First-principles data

Crystal & Symmetry & Case & Functional & Remark & Volume [Å3/atom] & observed \\
\hline
CoCuAl2 & P4/mmm & -0.75% uniaxial strain along [100] & SevenNet-0 (machine-learned potential) & - & 12.6 & - \\
YTaO4 & C2/m & - & AM05 & - & 15.1 & YTaO4 (P2/c): volume 12.21 Å³/atom (diffraction) \\
SiGe & Pm & -3% uniaxial strain along [001] & MACE-MPA-0 (machine-learned potential) & - & 21.4 & - \\
In2GaNAs2 & No. 156 & at a pressure of 3 GPa & PBE & - & 22.3 & - \\
ordered AlP0.5As0.5 & No. 166 & - & revPBE+D3(BJ) & - & 16.2 & - \\
Pb2ZrTiO6 & P4mm & -2% biaxial strain in the (001) plane & PET-OMat-S (machine-learned potential) & - & 14.5 & - \\
In2GaAs2Sb & P3m1 & - & PBEsol & - & 28.4 & - \\
GaAl2N3 & No. 156 & ε_[0001] = +1%, uniaxial & SevenNet-0 (machine-learned potential) & - & 11.1 & - \\
KNO3 phase IV & Pnma & +3% biaxial strain in the (001) plane & LDA & - & 14.2 & unstrained KNO3 (Pnma): volume 15.96 Å³/atom (298 K, diffraction) \\
PtNi5Al2 & No. 166 & - & SCAN & - & 11.5 & - \\
Ba2TiSi2O8 & No. 100 & +3% (001) biaxial strain & MACE-MPA-0 (machine-learned potential) & - & 15.8 & unstrained Ba2TiSi2O8 (P4bm): volume 14.57 Å³/atom (diffraction) \\
Ga4PbSi & No. 160 & - & vdW-DF-cx & - & 21.7 & - \\
Co2Cu & No. 140 & - & PBEsol & - & 11.4 & - \\
Cs2PtCl3F3 & No. 42 & - & r2SCAN & - & 26.2 & - \\
Tb12Mn6Pb & No. 204 & - & PBE & - & 24.7 & - \\
hcp Pd & P63/mmc & - & PBEsol & - & 14.6 & Pd (Fm-3m): volume 14.75 Å³/atom (diffraction) \\
CoCuAl3 & No. 107 & -2% (001) biaxial strain & PBEsol & - & 12.8 & - \\
Ru2CuAl6 & No. 12 & at a pressure of 10 GPa & optB88-vdW & - & 13.4 & - \\
Zn3B2VO8 & Pmc21 & - & PBE+U & - & 10.1 & - \\
hexagonal ErSi2 & - & -3% (0001) biaxial strain & PBEsol & - & 17.2 & - \\
cristobalite-type BAsO4 & - & - & PBEsol & - & 11.6 & volume 11.26 Å³/atom (diffraction) \\
YAgCr3O8 & No. 156 & - & PBE+U & - & 12.3 & - \\
ordered InTe0.5Se0.5 & No. 160 & - & r²SCAN+rVV10 & - & 32.7 & - \\
ordered VTa0.5Nb0.5O4 & No. 12 & ε_[100] = +1.5%, uniaxial & PBE & - & 11.3 & - \\
B2 NiSi & No. 221 & - & GFN1-xTB (tight binding) & - & 13.0 & NiSi (Pnma): volume 12.15 Å³/atom (diffraction) \\
GaAl2As3 & No. 156 & - & PET-OMAD-S+D3(BJ) (machine-learned potential) & - & 22.2 & - \\
In3Ag5O4 & Cm & - & MACE-MPA-0 (machine-learned potential) & doubtful: it relaxed to a cell whose proportions differ from the given one's by over 8% & 19.5 & - \\
Al4B4N5As3 & No. 156 & - & PBE & - & 11.7 & - \\
GaAl4P5 & Imm2 & at 0.5 GPa & PBEsol & - & 20.3 & - \\
NbWMo & No. 156 & at a pressure of 2 GPa & PET-OMat-S (machine-learned potential) & - & 16.5 & - \\
YPtBi & F-43m & - & MACE-MPA-0 (machine-learned potential) & - & 25.5 & - \\
kesterite Cu2ZnSnS4 & - & -0.8% (001) biaxial strain & PET-OMat-S (machine-learned potential) & - & 20.2 & unstrained Cu2ZnSnS4 (I-4): volume 20.02 Å³/atom (293 K, diffraction) \\